## K2O2 (Cmce)
hybrid DFT (HSE06) results
calculated least direct gap: 4.24 eV
calculated band gap with spin-orbit coupling: 4.12 eV

## PdRhF6 (R-3)
DFT (r2SCAN) results
electron mass (in the ab plane): 8.1 m_e
electron mass (along c): 8.2 m_e

## Ni5PtZn6 (Cmmm)
DFT (r2SCAN) results
calculated band gap: 0.00 eV

## Zr (Ibam)
DFT (r2SCAN) results
volume: 23.5 Å³ per atom
observed: Zr (Im-3m): volume = 23.72 Å³/atom (diffraction)

## VNi4Ir (C2/m)
r²SCAN+SOC results
magnetic anisotropy constant: 2.14 MJ/m³
magnetic anisotropy energy: 0.23 meV per magnetic atom
spin magnetisation: 0.14 T

## Sc2SbN (P4/nmm)
DFT (r2SCAN) results
plasma frequency: 1.60 eV
rms Fermi velocity: 4.44 ×10⁵ m/s
resistivity times mean free path: 89.7 ×10⁻¹⁶ Ω m²
lowest plasma frequency: 1.53 eV
highest plasma frequency: 1.64 eV
resistivity times mean free path along best axis: 83.6 ×10⁻¹⁶ Ω m²

## ScMoC2 (R-3m)
DFT (r2SCAN) results
energy of formation: -0.44 eV per atom

## EuPdP (P6_3/mmc)
DFT (r2SCAN) results
magnetisation: 1.26 T
spin polarisation at Fermi level: 83 %

## Pd2PtB (Pmmn)
DFT (r2SCAN) results
mean Bader charge (Pd): -0.02 e
mean Bader charge (Pt): -0.41 e
mean Bader charge (B): 0.45 e

## Y5Cu4Al (P4/mmm)
DFT (r2SCAN) results
absorption of a small sphere in water (400 to 700 nm): 22 μm²/μm³
absorption of a small sphere in water (700 to 1350 nm): 8.2 μm²/μm³

## Rb2NaLiS2 (Ibam)
r²SCAN+rVV10 results
calculated least direct gap: 3.26 eV

## C14H18Br4GeN2 (C2/m)
r²SCAN+rVV10 results
hole mass (along b): 0.59 m_e
hole mass (at 7° from c): 12 m_e